DFT results

## Zr₁₀NiSnSb₄(100) slab (space group I422, no. 97), non-spin-polarized
r2SCAN meta-GGA results
workfunction: 4.00 eV

## Ca₂NiWO₆ (space group P2₁/c, no. 14), double counting: following, kelvin: 600
r2SCAN+DMFT at 600 K results
magnetic-ion share of the DMFT DOS at the gap edge where that share is smaller (0 if gapless or if a wide band sets the gap): 1 %

## zinc-blende GaP (space group F4̄3m, no. 216)
r2SCAN+rVV10 results
V/N: 20.1 Å³ per atom
measured: volume = 20.24 Å³/atom (diffraction)

## rock-salt SrSe (space group Fm3̄m, no. 225)
r2SCAN+rVV10 results
G: 31 GPa
Young's modulus E: 76 GPa

## MoRh2 (space group Pnma), (013) surface
r2SCAN meta-GGA results
workfunction: 4.55 eV

## HfNb₂P (space group Cmcm, no. 63)
the Boltzmann equation for a metal (r2SCAN, scaled by Ziman's formula, with PBEsol's spin-orbit correction) results
phonon-limited resistivity at 77 K from the Ziman formula (r2SCAN, including any spin-orbit correction): 2.87 micro-ohm cm

## K₂TiSi₃O₉ (space group R3, no. 146)
at 0 K, r2SCAN results
largest linear electro-optic coefficient at constant strain: 2.39 pm/V
highest ratio of constant-strain n³r to relative permittivity along the field: 1.23 pm/V
clamped (n³r)_max: 11.5 pm/V

## NbN (space group Fm3̄m, no. 225)
r2SCAN meta-GGA results
G: 131 GPa
Young's modulus E: 347 GPa
measured: shear modulus = 165 GPa (Voigt average of elastic constants measured by neutron scattering), Young's modulus = 360 GPa (cubic, 298 K)